Computed values

DFT-HSE06 predicts that a (110)-oriented surface of HgBaKSb (F$\bar{4}$3m, no. 216) (thickness t = 5.8 Å) has a computed E$_{g}$ of 1.4 eV.
DFT-HSE06 gives a (11$\bar{2}$0)-oriented surface of Pd$_{3}$Co$_{3}$Fe$_{2}$ (P3m1, no. 156) (thickness t = 4.0 Å) a magnetic moment of 1.7 Bohr magnetons per atom.
DFT-PBEsol gives ordered CuFeCoSn$_{0.5}$Ge$_{1.5}$ (Pmm2, no. 25) a near-Fermi-level density of states (DOS, window half-width ≈ 0.4 eV) of 0.737 states/eV per atom, a spin polarisation near the Fermi level of -7.30 %, a Voigt–Reuss–Hill shear modulus of 77.27 GPa, a polycrystalline Young's modulus (Hill) of 199.7 GPa, a Γ-point frequency of the computational cell's topmost phonon branch of 326.7 cm-1 and a maximum site-projected spin moment of 0.800 μ_B.
rVV10 gives a nanosheet of ordered Ge$_{0.4}$Si$_{0.6}$C (Imm2, no. 44) (2 monolayers) a computed E$_{g}$ of 0.0 eV.
SCAN gives C substituting for B in Pt3B (P6322) (1 in 6) (remark: doubtful: it includes the strain energy of another functional's geometry) a substitutional energy of 2.5 eV.
HSE03 gives tetragonal SiS$_{2}$ a computed largest spacing between adjacent energy levels near the Fermi level of 3.997 eV and a computed energy of the lowest unoccupied state relative to the highest occupied state of 3.997 eV.
AM05 predicts that a (110)-oriented surface of BiNbZr$_{2}$ (P4/mmm, no. 123) (thickness t = 12.9 Å) has a near-Fermi-level density of states (DOS, window half-width ≈ 0.2 eV) of 0.792 states/eV per atom.
DFT-HSE06 predicts that a (10$\bar{1}$0)-oriented surface of K$_{2}$CsAt$_{3}$ (P$\bar{3}$m1, no. 164) (thickness t = 18.1 Å) has an ionization energy of 5.0 eV.
HSEsol gives a (110)-oriented surface of Ag$_{2}$PdY$_{3}$ (P4/mmm, no. 123) (thickness t = 5.0 Å) a computed E$_{g}$ of 0.0 eV.
EAM (force field) gives Pt5Ni4Cu (P4/mmm) a lowest optical-branch frequency at the BZ center (negative for an imaginary mode) of 40.93 cm-1.
DFT-HSE06 predicts that Bi$_\text{Se}$ in LaSrAsSe (R3m, no. 160) (sublattice concentration 1/7) (remark: doubtful: it includes the strain energy of another functional's geometry) has a substitutional energy of 3.6 eV.
DFT-r2SCAN gives SnGeTa2O6 (C2) a V/N of 16 Å^3/atom.
PET-OMat-S (machine-learned potential) predicts that ZnCo$_{3}$ (P$\bar{6}$m2, no. 187) has a ΔE$_{f}$ of 0.0 eV/atom.
DFT-HSE06 predicts that a (001)-oriented surface of NaSO$_{4}$ (P$\bar{1}$, no. 2) (thickness t = 5.8 Å) has a conduction band minimum below the vacuum level of 1.7 eV.
WC predicts that a (010)-oriented surface of BiSc$_{5}$ (Cmmm, no. 65) (thickness t = 7.0 Å) has a near-Fermi-level density of states (DOS, window half-width ≈ 0.2 eV) of 2.664 states/eV per atom.
DFT-PBEsol gives Ga$_{2}$S$_{2}$Te (Cc, no. 9) a harmonic mean of the directional hole effective masses of 0.548 m_0, a Voigt–Reuss–Hill shear modulus of 17.84 GPa, a polycrystalline Young's modulus (Hill) of 44.13 GPa, a Poisson's ratio ν$_{H}$ in the Hill approximation of 0.237 and a speed of sound (longitudinal, polycrystalline) of 3.438 km/s.
DFT-PBEsol gives P substituting for S in BaCu3S3 (R-3) (1 in 12) a near-Fermi-level density of states (DOS, window half-width ≈ 0.4 eV) of 0.618 states/eV per atom.
vdW-DF-C09 predicts that a slab cut parallel to the (110) plane of Ga$_{4}$Ca$_{3}$Si$_{2}$ (thickness: approx. 8 Å, indexing: ordered cell, substitution: Sr for outermost Ca) has a near-Fermi-level density of states (DOS, window half-width ≈ 0.2 eV) of 0.527 states/eV per atom.
DFT-r2SCAN predicts that AlCu$_{2}$Pt (I$\bar{4}$m2, no. 119) has a near-Fermi-level density of states (DOS, window half-width ≈ 0.2 eV) of 0.321 states/eV per atom and an average Fermi velocity of 8.325 10⁵ m/s.
r2SCAN+D3(BJ) predicts that TiNbSe (P4/nmm) has a near-Fermi-level density of states (DOS, window half-width ≈ 0.4 eV) of 0.586 states/eV per atom.
r2SCANh gives Zn$_\text{Co}$ in OsCoF$_{6}$ (R$\bar{3}$, no. 148) (sublattice concentration 1/4) (remark: doubtful) a computed largest spacing between adjacent energy levels near the Fermi level of 1.451 eV, a computed energy of the lowest unoccupied state relative to the highest occupied state of 1.451 eV, a cell spin magnetic moment of 13 μ_B and a maximum site-projected spin moment of 2.788 μ_B.
DFT-r2SCAN predicts that YLaAsSb (R3m, no. 160) has a V/N of 30 Å^3/atom.
M05 predicts that Pb$_\text{Ge}$ in post-perovskite MgGeO$_{3}$ (Cmcm, no. 63) (sublattice concentration 1/6) has a computed largest spacing between adjacent energy levels near the Fermi level of 4.899 eV and a computed energy of the lowest unoccupied state relative to the highest occupied state of 4.899 eV. When undoped MgGeO3 (Pbca) is measured, the optical gap is 5.68 eV (polycrystal, 295 K, diffuse reflectance).
DFT-HSE06 gives a (110)-oriented surface of NiTeO$_{4}$ (Imma, no. 74) (thickness t = 6.4 Å) (remark: not the ground state) a surface energy of 1.2 J/m2.